Compound  Symmetry  System  Theory  Remark  Result  expt.
rhombohedral CdPtF6  #148  -  HSE06@PBE  -  computed minimum direct energy gap 4.357 eV  -
Ni3Sb  P63/mmc  -  MACE-MPA-0 (machine-learned potential)  -  total energy with respect to the Pmmn structure 15.91 meV atom⁻¹  -
trigonal Ge2Sn  #156  under biaxial strain of -1.5% in the (0001) plane  GFN1-xTB (tight binding)  -  E_strain 4.189 meV atom⁻¹; mean in-plane stress (negative in compression) -1.470 GPa  -
hexagonal WReS4  #187  -  r2SCAN+D3(BJ)  -  electronic DOS in a window of about ±0.2 eV centered on the Fermi energy 0.580 states/eV per atom  -
tetragonal ordered Ge2.5Si0.5N4  #82  -  PET-OMat-S (machine-learned potential)  -  V/N 11.3 Å3/atom  -
monoclinic Hf2ZrSiO8  #8  -  WC  -  computed electronic band gap 3.57 eV  -
monoclinic Al2AsN  #8  under biaxial strain of -0.5% in the (010) plane  optB88-vdW  -  electronic DOS in a window of about ±0.2 eV centered on the Fermi energy 0.025 states/eV per atom  -
Bi2Te3  -  sheet, +1% biaxial strain in its plane  GGA-PBE  -  mean distance to the closest neighbouring atom 3.133 Å; vertical distance between the top and bottom atoms 7.493 Å; shortest Bi nearest-neighbour distance 3.093 Å; maximum distance from Bi to its first-shell neighbors 3.294 Å  -
rhombohedral Ga3PO7  #160  -  MACE-MPA-0 (machine-learned potential)  -  V/N 11.5 Å3/atom  volume = 11.06 Å³/atom (293 K, diffraction)
orthorhombic Na2CoGeO4  #31  +2% (100) biaxial strain, out-of-plane dimension fixed  SevenNet-l3i5 (machine-learned potential)  -  E_strain 5.242 meV atom⁻¹; mean in-plane stress (negative in compression) 2.908 GPa  -
rhombohedral Hf2IrAgSn2  #160  -  PET-OMat-S+D3(BJ) (machine-learned potential)  -  elastic constant C44 46.21 GPa; VRH Poisson's ratio 0.319; longitudinal sound velocity vl (polycrystalline) 4.077 km/s; transverse sound velocity vt of the polycrystalline aggregate 2.103 km/s; Debye temperature from elastic constants 252.3 K  -
orthorhombic ordered RbCl0.6Br0.4  #71  -  GGA-PBEsol  doubtful  hole conductivity effective mass (directional harmonic mean) 1.886 mₑ  -